Calculated properties

Crystal & Symmetry & System & Method & Result & observed \\
\hline
MnCuZn2 & P4/mmm & - & SevenNet-l3i5 (machine-learned potential) & Voigt–Reuss–Hill shear modulus 32.36 GPa; E_VRH 88.14 GPa; c11 161.6 GPa; c12 55.00 GPa; c13 97.72 GPa; c33 135.7 GPa & - \\
Cd2Zn2TeSe3 & Fmm2 & - & GGA-PBE & V/N 28 Å³/atom & - \\
WZ AlAs & - & Sn at the As position (SnAs), 1 in 18 & HSEsol & calculated largest spacing between adjacent energy levels near the Fermi level 1.380 eV; calculated E_gap (HOMO-LUMO) 0.160 eV; largest local magnetic moment (spin contribution) 0.291 μB & undoped AlAs (F-43m): band gap 2.16 eV \\
zinc-blende SiGe & F-43m & (110) surface, 7.8 Å film, hydrogen-capped & PBE0@PBE & calculated electronic band gap 2.5 eV & Si0.5Ge0.5 (alloy, amorphous): optical gap 1.43 eV (film, hydrogenated a-Si,Ge:H, about 50 at.% Ge, magnetron sputtered, Tauc plot) \\